Calculated properties

Formula  Space group  System  Theory  Remark  Result  experiment
K2Te  Fm-3m  -  PET-OMAD-S (machine-learned potential)  -  volume 44.2 Å³ per atom  volume 45.15 Å³/atom (diffraction)
Al  Fm-3m  +0.75% biaxial strain in the (001) plane  DFT-PBEsol  -  density of states within about 0.2 eV of the Fermi level 0.387 states/eV per atom; mean Fermi velocity 14.92 10⁵ m/s; Drude plasma energy (mean over directions) 12.47 eV; Drude plasma energy (in the basal plane) 12.53 eV; Drude plasma energy (along c) 12.36 eV; resistivity times mean free path, ρλ (mean over directions) 4.971 10⁻¹⁶ Ω m²  unstrained Al (Fm-3m): plasma energy 14.98 eV, plasma energy 15.2 eV (from fit of measured dielectric function to free-electron model, optical), product of resistivity and mean free path 7.6 10⁻¹⁶ Ω m² (single crystal, by Fuchs' model, residual resistivity against thickness); unstrained Al (fcc, Fm-3m): plasma energy 14.75 eV (optical)
YAlN2  P3m1  +1% biaxial strain in the (0001) plane  DFT (LDA)  -  volume 13.9 Å³ per atom  -
barium metal (Ba)  Im-3m  at 3 GPa  revPBE  -  volume 52.1 Å³ per atom  Ba (Im-3m) at ambient pressure: volume 63.44 Å³/atom (300 K, diffraction)
lanthanum oxyselenide (La2O2Se)  P-3m1  +0.75% uniaxial strain along [0001]  HSE06@PBE  -  theoretical smallest direct gap 3.909 eV  -
tetragonal cesium superoxide  -  -  DFT-PBEsol  -  density of states within about 0.2 eV of the Fermi level 2.086 states/eV per atom; mean Fermi velocity 0.992 10⁵ m/s; Drude plasma energy (mean over directions) 1.885 eV; Drude plasma energy (in the basal plane) 1.450 eV; Drude plasma energy (along c) 2.541 eV; resistivity times mean free path, ρλ (mean over directions) 14.19 10⁻¹⁶ Ω m²  -
AgCuAl2  Fm-3m  -  PET-OMat-S (machine-learned potential)  -  volume 15.0 Å³ per atom  -
AlNi2Ti  Fm-3m  -  optB88-vdW  -  volume 12.7 Å³ per atom  -
CsCl-type ruthenium monosilicide  -  -  MS2  doubtful  density of states within about 0.2 eV of the Fermi level 0.114 states/eV per atom  -
RbO3Br  R3m  -  DFT-PBEsol  -  shear modulus (Hill average) 12.81 GPa; Young's modulus (Hill average) 31.46 GPa; elastic constant C11 43.59 GPa; elastic constant C12 12.69 GPa; elastic constant C13 11.56 GPa; elastic constant C33 23.06 GPa  -
VZrC2  P4/mmm  -  DFT-r2SCAN  -  density of states within about 0.2 eV of the Fermi level 0.467 states/eV per atom; mean Fermi velocity 4.194 10⁵ m/s; shear modulus (Hill average) 181.5 GPa; Young's modulus (Hill average) 438.8 GPa; elastic constant C11 485.5 GPa; elastic constant C12 144.5 GPa  -
Ruddlesden-Popper ZrBa2O4  I4/mmm  -  HSE06@PBE  -  theoretical smallest direct gap 5.152 eV  -
HfSiC2  P-4m2  -  PW91  -  energy of formation -0.04 eV per atom  -
wurtzite cadmium telluride  P63mc  at 1.5 GPa  DFT-r2SCAN  -  theoretical band gap 1.31 eV  CdTe (wurtzite, P63mc): band gap 1.53 eV (nanostructure, micro-photoluminescence)
iridium (Ir)  -  +3% biaxial strain in the (001) plane  GFN1-xTB (tight binding)  -  energy relative to the unstrained cell 31.72 meV/atom; mean in-plane stress, positive in tension 9.459 GPa  -
vacancy-ordered double perovskite cesium chloroplatinate  Fm-3m  -  HSE06@PBE  -  theoretical band gap 3.38 eV  optical gap 2.16 eV (powder)